* Ca8Sb5O2I (I422): r²SCAN energy of formation -1.6 eV/atom
* GaIn3Pt4 (P2_1/m): r²SCAN volume 19 Å³/atom
* SnNi2Sb (Pmma): r2SCAN+rVV10 energy of formation -0.3 eV/atom
* Tl3VO4 (P63): HSE calculated least direct gap 3.52 eV, calculated band gap with spin-orbit coupling 3.18 eV
* RhKP2O7 (P2_1/c): r2SCAN+rVV10 shear modulus 47 GPa, Young's modulus 115 GPa
* L12 ZrIr3 (Pm-3m): r²SCAN volume 15 Å³/atom; vs measured: volume 15.29 Å³/atom (diffraction)
* Fe3Co4Zn (Im-3m): r²SCAN energy of formation -0.1 eV/atom
* PbMg7Ga8Se12S8 (P3m1): HSE06+D3 net moment 0.0 μB/atom